DFT results

With HSE06@PBE, we obtain for ordered Na0.25Rb0.75H (Pmmm) (+1% [010] uniaxial strain, lateral dimensions fixed) a computed band gap of 3.33 eV.

With r2SCAN meta-GGA, we obtain for AlO3Y (R-3c) a lowest q = 0 optical phonon frequency ν_opt (minus sign if imaginary) of 31.98 cm^-1, a mean clamped-ion dielectric constant of 3.947, a static refractive index n(0) averaged over directions of 1.987 and an extraordinary minus ordinary refractive index of -0.046. Experimentally, AlO3Y (Pnma) has a refractive index of 1.95 and a size of the birefringence of 0.017 (single crystal, at 589 nm). Experimentally, AlO3Y (orthorhombic distorted perovskite (Pbnm), Pnma) has an electronic permittivity of 3.7 (single crystal, along c, 300 K, spectroscopic ellipsometry).

Calculations on NaNbO6Sb2 (P4mm) with optB86b-vdW yield a hole effective mass m_h* harmonically averaged over directions of 1.132 m0.

Calculations on Au3Mg2 (P-3m1) with SevenNet-0 (machine-learned potential) yield an elastic stiffness constant C11 of 97.09 GPa, an elastic stiffness constant C12 of 91.69 GPa, an elastic stiffness constant C13 of 50.76 GPa, an elastic stiffness constant C33 of 111.0 GPa and an elastic stiffness constant C44 of 14.24 GPa.

With r2SCAN meta-GGA, we obtain for SnTe8Ti3 (P-4) (remark: doubtful: it includes the strain energy of another functional's geometry) a formation enthalpy of -0.44 eV per atom.

With RPBE, we obtain for Pt5Y (P6/mmm) a formation enthalpy of -0.69 eV per atom.

With DFT (PBE), we obtain for Co3LaSi (P4/nmm) an atomic volume of 15.8 Å³/atom.

Calculations on Mg3Sb2 (P-3m1) (-2.25% equibiaxial strain in (0001)) with r2SCAN meta-GGA (remark: without LO-TO splitting) yield a highest phonon wavenumber at q = 0 (without LO–TO splitting) of 264 cm^-1.

Calculations on CoNiPt (Imm2) (+1.5% [100] uniaxial strain, lateral dimensions fixed) with vdW-DF-cx yield a magnetic moment of 0.94 μB per atom.

Calculations on Mg5ZnO6 (P31m) (at 20 GPa) with DFT (PBEsol) (remark: without LO-TO splitting) yield a highest phonon wavenumber at q = 0 (without LO–TO splitting) of 657 cm^-1.

With GFN1-xTB (tight binding), we obtain for ordered In0.25Ga0.75As (P3m1) an atomic volume of 24.4 Å³/atom.

Calculations on BrCaCsI2 (Pmmm) (+2% equibiaxial strain in (001)) with PET-OMat-S (machine-learned potential) yield a total energy per atom referenced to zero strain of 3.356 meV atom⁻¹ and a direction-averaged in-plane stress σ_ip (positive for tension) of 0.575 GPa.

With PBE0@PBE, we obtain for a two-dimensional crystal of Sb2SnTe4 (uniaxial strain of +3% in the sheet plane, transverse to the shortest primitive vector) a conduction band minimum below the vacuum level of 4.08 eV.

With r2SCAN meta-GGA, we obtain for AlGaO6Y2 (R3) (remark: doubtful) a hole effective mass m_h* harmonically averaged over directions of 1.838 m0.

Calculations on ordered Sn0.2Si0.8C (Imm2) ((001)-plane biaxial strain: +1%, cell clamped out of plane) with DFT (PBEsol) yield an average nearest-neighbor distance of 1.918 Å, a shortest Sn nearest-neighbour distance of 2.119 Å and a longest Sn–neighbour distance in the first coordination sphere of 2.166 Å.

Calculations on Al3Ru2Ti3 (Pmm2) with DFT (PBE) yield a magnetic moment of 0.07 μB per atom.

Calculations on BrCsGeI2 (P4/mmm) with DFT (PBEsol) yield a bulk elastic modulus of 23 GPa.

With DFT (PBE), we obtain for NiPd (P-6m2) a lattice parameter a of 2.706 Å, a unit-cell parameter c of 4.229 Å, a crystal density of 10.22 g/cc, an average nearest-neighbor distance of 2.629 Å, a shortest Ni nearest-neighbour distance of 2.629 Å and a longest Ni–neighbour distance in the first coordination sphere of 2.706 Å.

With DFT (PBE), we obtain for AsGa (in the unit cell of GaP) a computed band gap of 1.14 eV. In the lab, unstrained AsGa (zincblende, F-43m) shows a band gap of 1.42 eV (300 K, spectroscopic ellipsometry).

With DFT (PBEsol), we obtain for AlAuB7Ru3 (Pm) ((001)-plane biaxial strain: +2%, cell clamped out of plane) an average nearest-neighbor distance of 2.000 Å, a shortest B nearest-neighbour distance of 1.775 Å and a longest B–neighbour distance in the first coordination sphere of 2.258 Å.

With DFT (PBE), we obtain for TaW3O8 (Pmmm) an atomic volume of 11.5 Å³/atom.

With BLYP, we obtain for a two-dimensional crystal of S5SeW3 (uniaxial Δa/a_0 = +2.25%, with a the shortest lattice vector) a computed E_g^dir of 1.656 eV.

With r2SCAN meta-GGA, we obtain for GeSe2 (Fdd2) (+0.75% equibiaxial strain in (001)) a computed band gap of 1.85 eV. As measured, unstrained GeSe2 (amorphous, glass) has an optical gap of 2.24 eV (approximate).

With optB86b-vdW, we obtain for Co2Ag2AlAs (P3m1) a DOS within ~0.2 eV of E_F of 0.742 states/eV per atom.